With DFT (PBEsol), we obtain for NaRhSe2 [R-3m, #166] a min. optical phonon freq. at Γ (imag. as negative) of 111.7 cm-1.

With DFT (r2SCAN), we obtain for LaScO3 (lanthanum scandium oxide) [R-3, #148] a min. optical phonon freq. at Γ (imag. as negative) of 127.5 cm-1, an orientationally averaged electronic relative permittivity εr,∞ of 4.384, a directionally averaged long-wavelength refractive index of 2.094 and a birefringence (ne − no) of -0.049. Experiment gives LaScO3 (Pnma) a refractive index of 2.11 (film, ellipsometry at 400 nm).

Calculations on Al2GaN5Sc2 [R3m, #160] (on the lattice of Sc2InAl2N5) with DFT (r2SCAN) yield a min. optical phonon freq. at Γ (imag. as negative) of 84.13 cm-1, an orientationally averaged electronic relative permittivity εr,∞ of 7.478 and a directionally averaged long-wavelength refractive index of 2.735.

Calculations on B2O6SnTi [R-3, #148] with SevenNet-l3i5 (machine-learned potential) yield a min. optical phonon freq. at Γ (imag. as negative) of 58.04 cm-1.

Calculations on Mo10TaTi [P-1, #2] with DFT (PBEsol) yield a min. optical phonon freq. at Γ (imag. as negative) of 135.7 cm-1.

With DFT-LDA, we obtain for AlCa2Zn2 [Immm, #71] a min. optical phonon freq. at Γ (imag. as negative) of 107.3 cm-1.

With DFT (r2SCAN), we obtain for As2In5PSb2 [Imm2, #44] a min. optical phonon freq. at Γ (imag. as negative) of 40.13 cm-1.

With HSE12s, we obtain for hcp elemental silver a min. optical phonon freq. at Γ (imag. as negative) of 68.39 cm-1.